First-principles data

Within r²SCANh, Na3Sn2ClF6 in R-3c, No. 167 is found to have a calculated E_gap of 4.28 eV. In the lab, it shows an optical gap of 3.88 eV (UV-vis-NIR diffuse reflectance edge).
thulium phosphate in I41/amd, No. 141 was studied in r²SCANh (remark: 4f levels left out), where its calculated E_gap equals 7.99 eV.
Within B3LYP, stannite copper cobalt tin sulfide is found to have a calculated E_gap of 1.83 eV.
α-zirconium tungstate was studied in HSE06, where its calculated E_gap equals 5.25 eV. Experimentally, ZrW2O8 (P213) has a band gap of 4.0 eV.
Within HSE06+D3, CsHoZnTe3 in Cmcm (remark: 4f levels left out) is found to have a calculated E_gap of 1.94 eV. Experimentally, CsHoZnTe3 (Cmcm) has a band gap of 2.12 eV (orthorhombic, approximate).
Within G0W0@r²SCAN+U, franklinite (zinc ferrite) (geometry: r2SCAN+U) is found to have a calculated E_gap of 3.13 eV. In the lab, it shows an optical gap of 1.9 eV (spinel, indirect).
Within HSE06, corrected for spin-orbit coupling, SrMgSnSe4 in Fdd2 is found to have a calculated E_gap of 2.76 eV. As measured, SrMgSnSe4 (orthorhombic) has a band gap of 1.8 eV.
Within r²SCANh, marcasite-type osmium diphosphide (r²SCAN-relaxed geometry) is found to have a calculated E_gap of 1.39 eV. As measured, it has a band gap of 1.13 eV (powder, 298 K, diffuse reflectance).
hexagonal perovskite Ba5Nb4O15 (r²SCAN-relaxed geometry) was studied in G0W0@r²SCAN, where its calculated E_gap equals 4.51 eV. As measured, it has an optical gap of 3.91 eV (at an unstated temperature, from the onset of diffuse reflectance, on a powder).
Cu2ZnSiS4 in Pmn21 (on the r2SCAN structure) was studied in an optimally tuned hybrid with spin-orbit coupling, where its calculated E_gap equals 2.95 eV. Experimentally, Cu2ZnSiS4 (Pmn21) has a band gap of 3.25 eV (orthorhombic, wurtzite-derived).
Within r²SCAN0, zinc bromide in I41/acd, No. 142 is found to have a calculated E_gap of 5.78 eV.
Within HSE06+D3, 1T-SnSe2 in P-3m1 is found to have a calculated E_gap of 1.11 eV. Experimentally, it has a band gap of 1.21 eV (1T layered hexagonal (trigonal), 77.6 K, scanning tunneling spectroscopy).
Within HSE06, K2EuGeSe5 in P21/c, No. 14 is found to have a calculated E_gap of 1.87 eV. Experimentally, K2EuGeSe5 (P21/c) has a band gap of 1.84 eV (monoclinic).
Within HSE06+D3, beta-triniobium octabromide is found to have a calculated E_gap of 1.12 eV. Experiment gives it an optical gap of 0.37 eV (layer-dimerized low-temperature phase, single crystal, FTIR transmission spectroscopy).
YLF in I41/a, No. 88 was studied in rVV10, where its calculated E_gap equals 7.64 eV. In experiments on LiYF4 (I41/a), the band gap is 10.48 eV.
alpha-Al2O3 in R-3c (on the r2SCAN structure) was studied in HSE06, where its calculated E_gap equals 8.09 eV. Experimentally, it has a band gap of 9.0 eV (α (corundum), approximate value).